Simulation summary

Q: What does Stillinger-Weber (force field) give for HgZnSTe [P3m1, trigonal]?
A: The B0 is 65 GPa.

When FeB (Pnma) is measured, the ordered moment is 1.1 μB (for Fe, 4 K, magnetisation).
Task: estimate the DFT (PBEsol) result for FeB (iron boride) [Pnma, orthorhombic].
Answer: electronic DOS in a window of about ±0.4 eV centered on the Fermi energy 0.791 states/eV per atom, spin polarization P close to the Fermi level -65.71 % and max. atomic spin moment ms 1.164 μB

Task: estimate the RPBE result for ZnPb4 intermetallic [Ccce, orthorhombic] (remark: doubtful: it includes the strain energy of another functional's geometry).
Answer: enthalpy of formation 0.11 eV/atom

Task: estimate the DFT (PBE) result for Cd2ZnHgS2Se2 [P3m1, trigonal] (3:3 superlattice).
Answer: average volume per atom 26.6 Å^3/atom

Task: estimate the DFT-LDA result for rutile NbO2.
Answer: electronic DOS in a window of about ±0.4 eV centered on the Fermi energy 0.466 states/eV per atom

Experimentally, CoPt (P4/mmm) has a volume of 13.34 Å³/atom (diffraction).
Q: What does EAM (force field) give for fct CoPt (1:1 superlattice)?
A: The average volume per atom is 12.9 Å^3/atom.

Task: estimate the GLLB-SC result for Cd2MgZnSeTe3 [Pm, monoclinic] (1:1 superlattice).
Answer: electron band mass 0.12 m_0

Task: estimate the PBE+D3(BJ) result for a freestanding sheet of ScBiSe2Te (bilayer, 180° twist, Te on top of Sc).
Answer: a 4.049 angstrom, mean distance to the closest neighbouring atom 2.826 angstrom, z_max − z_min of the atomic positions 16.54 angstrom and centre-to-centre interlayer spacing 9.776 angstrom

Q: What does EAM (force field) give for Ag2CuAl intermetallic [P4/mmm, tetragonal]?
A: The B0 is 123 GPa.

Q: What does r2SCAN+SOC give for Hg2Zn2TeSSe2 [R3m, rhombohedral] (1:1 superlattice) (remark: doubtful: it includes the strain energy of another functional's geometry)?
A: The enthalpy of formation is -0.48 eV/atom.

Q: What does DFT-LDA give for Hf2S2TeSe [P3m1, trigonal] (1:1 superlattice) (remark: doubtful)?
A: The electronic DOS in a window of about ±0.4 eV centered on the Fermi energy is 0.187 states/eV per atom.

In experiments on Al0.25Ga0.25In0.5P (alloy, F-43m), the band gap is 2.25 eV (disordered alloy, at direct-indirect crossover composition).
Task: estimate the GW (G0W0@PBE) result for In2AlGaP4 (indium aluminum gallium phosphide) [P-4m2, tetragonal] (1:1 superlattice).
Answer: calculated band gap Eg 2.06 eV